La2FePdO6(11-20) (space group R-3, no. 148), 11.3 Å film | r2SCAN+rVV10 (remark: not the ground state) | work function 4.95 eV
rhombohedral lanthanum gallate, vanadium incorporated on the gallium sublattice, 1 in 8 | HSE06 (remark: doubtful) | computed widest gap near the Fermi level 3.083 eV; vs expt.: undoped LaGaO3 (Pnma): band gap = 4.4 eV
CsIO3 (space group Pmn21) | SOGGA | volume 19.3 Å³/atom; vs expt.: CsIO3 (R3m): volume = 20.37 Å³/atom (296 K, diffraction)
TaRhAl2(110) (space group P4/mmm, no. 123), 12.4 Å film | SOGGA | work function 4.47 eV
Sr2AgZn (space group P4/mmm, no. 123) | r2SCAN+SOC | density of states within about 0.2 eV of the Fermi level 0.792 states/eV per atom | mean Fermi velocity 4.950 10⁵ m/s
FrAgGeF6 (space group P312, no. 149), neutral fluorine self-interstitial, 27-atom cell, from the pure elements | HSE06 (remark: doubtful: it includes the strain energy of another functional's geometry) | defect formation energy -0.49 eV
Sc5Ir6Sn (space group C2/m), neutral Ir-on-Sc antisite (site 2 of 3), 24-atom cell, from the pure elements | optB88-vdW (remark: doubtful: it includes the strain energy of another functional's geometry) | defect formation energy 3.30 eV
LaZrNi2Ge2 (space group P-3m1, no. 164), neutral missing germanium atom, 24-atom cell | r²SCAN | density of states within about 0.4 eV of the Fermi level 0.581 states/eV per atom
Co6Fe3AlIn2 (space group Immm, no. 71) | r²SCAN | energy of formation -0.11 eV/atom
NbCo4Ni (space group F-43m, no. 216), neutral niobium-on-cobalt antisite defect, 24-atom cell, from the pure elements | MACE-MPA-0 (machine-learned potential) | defect formation energy 0.90 eV
Au5Ag4In2 (space group Pbam, no. 55), neutral gold-on-indium antisite defect, 44-atom cell | r²SCAN | mean outward shift of the defect site's first shell of neighbours -0.018 Å | largest shift of a host atom 0.086 Å
Sr3Pb2Nb4O15 (space group P3m1, no. 156) | r²SCAN | volume 13.4 Å³/atom
Ti2W7 (space group P-3m1, no. 164), tantalum incorporated on the tungsten sublattice (next to 4 Ti and 10 W), 1 in 28 | r²SCAN | substitution energy 0.12 eV
YPd3AuB (space group P6/mmm, no. 191), calcium incorporated on the yttrium sublattice (18-fold site), 1 in 6 | PET-OMAD-S (machine-learned potential) | substitution energy 0.40 eV
BiAsS3(001) (space group Pnma, no. 62), 13.0 Å film | PBEsol | computed band gap 0.89 eV
SrCu3Ge2(110) (space group C2/m, no. 12), 11.6 Å film | r²SCAN | density of states within about 0.2 eV of the Fermi level 0.442 states/eV per atom
TiAl3, (111) film, about 11 Å thick, with Ir for the outermost Al | BEEF-vdW | density of states within about 0.2 eV of the Fermi level 0.747 states/eV per atom
LiLa2FeO6 (space group R-3, no. 148), neutral missing iron atom, 40-atom cell | r²SCAN (remark: not the ground state) | mean outward shift of the defect site's first shell of neighbours 0.032 Å | largest shift of a host atom 0.099 Å
LaBiTe (space group Pnma, no. 62) | r²SCAN | mean electron mass 0.45 m_e
SrRhO6At (space group P312, no. 149), neutral strontium self-interstitial, 27-atom cell, from the pure elements | PBEsol | defect formation energy -2.83 eV
ZrMoO4 (space group I41/amd, no. 141), titanium incorporated on the zirconium sublattice, 1 in 4 | r2SCAN+rVV10 | net spin moment of the cell 8 μB | largest spin moment on one atom 1.414 μB
In3P2Sb (space group Pmm2, no. 25) | r2SCAN+D4 (remark: doubtful: it includes the strain energy of another functional's geometry) | energy of formation -0.27 eV/atom
ZrO2 (space group Pbcn) | TASK | hole mass (harmonic mean over directions) 2.050 m_e
AlNb2C (space group Cm) | HSE03 | volume 14.4 Å³/atom
Mg6PtAg2(10-11) (space group P-3m1, no. 164), 14.7 Å film | WC | work function 2.85 eV
Au5In2Sb2(11-20) (space group P-3m1, no. 164), 8.2 Å film | r²SCAN | surface energy 0.56 J/m2
ordered Zr0.75Ti0.25N(100) (space group I4/mmm, no. 139), 6.7 Å film | r²SCAN | surface energy 1.50 J/m2
NbRh2Cu (space group P4/mmm), neutral Nb-on-Cu antisite, 32-atom cell | r²SCAN | density of states within about 0.4 eV of the Fermi level 0.428 states/eV per atom
B2 OsAl(110), 6.4 Å film | HSEsol (remark: doubtful: it includes the strain energy of another functional's geometry) | surface energy 2.88 J/m2
Ba2Mg2ScBi4(001) (space group C2/m, no. 12), 21.6 Å film | PBEsol | work function 2.69 eV
Sn3S4Se2, two-dimensional crystal | r²SCAN | ionization energy 6.52 eV
YSc2Zn (space group P4mm) | vdW-DF2 | density of states within about 0.4 eV of the Fermi level 1.429 states/eV per atom